| Crystal | Space group | Case | Functional | Result | experiment |
|---|---|---|---|---|---|
| CaCu$_{2}$O$_{3}$ | #59 | - | r2SCAN | cell parameter a 4.052 Å; b lattice parameter 10.24 Å; c-axis lattice parameter 3.517 Å | a = 9.949 Å (orthorhombic buckled two-leg ladder, 10 K, Pmmn setting, neutron powder diffraction, on the paper's own axes) |
| ScGeNbO6 | P42nm | Fe substituting for Ge, 25% Fe | HSE06 | cell parameter a 4.668 Å; c-axis lattice parameter 9.077 Å; average nearest-neighbor distance at the 6-coordinate dopant site 1.917 Å; relative variation of the volume per atom 0.643 % | - |
| Sr$_{3}$Mg$_{4}$La | #123 | - | r2SCAN | cell parameter a 4.130 Å; c-axis lattice parameter 16.58 Å | - |
| CsKCd$_{2}$P$_{2}$ | #12 | - | HSE06 | cell parameter a 7.659 Å; b lattice parameter 4.423 Å; c-axis lattice parameter 10.83 Å; mass density 4.152 g/cc; nearest-neighbor distance averaged over all atoms 2.940 Å; avg. distance from K to its 12 NNs 3.582 Å | - |
| Al$_{2}$B$_{5}$N$_{5}$As$_{2}$ | #160 | - | r2SCAN+rVV10 | cell parameter a 2.791 Å; c-axis lattice parameter 59.14 Å | - |
| Ca$_{5}$Cu$_{2}$Cd | #69 | strontium on the calcium site (Sr$_\text{Ca}$) (9-fold site), sublattice concentration 1/20 | r2SCAN | cell parameter a 11.19 Å; b lattice parameter 11.21 Å; c-axis lattice parameter 14.80 Å; average nearest-neighbor distance at the 9-coordinate dopant site 3.481 Å; relative variation of the volume per atom 1.144 % | - |
| BaPdZn$_{2}$ | #63 | - | r2SCAN | cell parameter a 4.213 Å; b lattice parameter 11.58 Å; c-axis lattice parameter 7.681 Å; mass density 6.640 g/cc; nearest-neighbor distance averaged over all atoms 2.716 Å; minimum interatomic distance 2.592 Å | - |
| Sr$_{2}$Cu$_{3}$Al$_{6}$ | #189 | - | r2SCAN | cell parameter a 7.782 Å; c-axis lattice parameter 4.178 Å; mass density 4.000 g/cc; nearest-neighbor distance averaged over all atoms 2.630 Å; minimum interatomic distance 2.446 Å | - |
| CsIn$_{3}$ | #119 | germanium on the indium site (Ge$_\text{In}$) (5-fold site), 11.1% Ge doping | r2SCAN | cell parameter a 7.125 Å; c-axis lattice parameter 16.69 Å; average nearest-neighbor distance at the 5-coordinate dopant site 2.869 Å; relative variation of the volume per atom -1.390 % | - |
| zirconium triselenide (ZrSe$_{3}$) | #11 | platinum on the zirconium site (Pt$_\text{Zr}$), 25% Pt doping | r2SCAN+rVV10 | cell parameter a 5.496 Å; b lattice parameter 3.752 Å; c-axis lattice parameter 9.569 Å; average nearest-neighbor distance at the 8-coordinate dopant site 2.838 Å; relative variation of the volume per atom 1.590 % | - |
| K$_{2}$FeC$_{4}$O$_{4}$ | #70 | rhodium on the iron site (Rh$_\text{Fe}$), sublattice concentration 1/4 | r2SCAN | cell parameter a 5.567 Å; b lattice parameter 11.40 Å; c-axis lattice parameter 23.39 Å; average nearest-neighbor distance at the 4-coordinate dopant site 1.926 Å; relative variation of the volume per atom 1.488 % | - |
| MgTi$_{4}$S$_{8}$ | #166 | chlorine on the sulfur site (Cl$_\text{S}$) (3-fold site), sublattice concentration 1/32 | r2SCAN | cell parameter a 6.850 Å; c-axis lattice parameter 18.49 Å; average nearest-neighbor distance at the 3-coordinate dopant site 2.600 Å; relative variation of the volume per atom 0.142 % | - |
| Ba$_{2}$Pt$_{5}$Si | #107 | tin on the silicon site (Sn$_\text{Si}$), sublattice concentration 1/4 | r2SCAN | cell parameter a 5.934 Å; c-axis lattice parameter 10.63 Å; average nearest-neighbor distance at the 5-coordinate dopant site 2.661 Å; relative variation of the volume per atom 2.749 % | - |
| Ba2Ca4Bi3F2 | I4/mmm | - | r2SCAN | cell parameter a 4.944 Å; c-axis lattice parameter 26.90 Å | - |
| Hf$_{4}$PdCu | #65 | iron on the copper site (Fe$_\text{Cu}$), sublattice concentration 1/6 | r2SCAN | cell parameter a 4.517 Å; b lattice parameter 11.11 Å; c-axis lattice parameter 4.514 Å; average nearest-neighbor distance at the 12-coordinate dopant site 2.941 Å; relative variation of the volume per atom -0.485 % | - |
| BaAg$_{2}$SnS$_{2}$Se$_{2}$ | #5 | - | HSE06 | cell parameter a 10.89 Å; b lattice parameter 7.439 Å; c-axis lattice parameter 7.000 Å; mass density 5.285 g/cc; nearest-neighbor distance averaged over all atoms 2.573 Å; conventional-cell β 129.7 deg | - |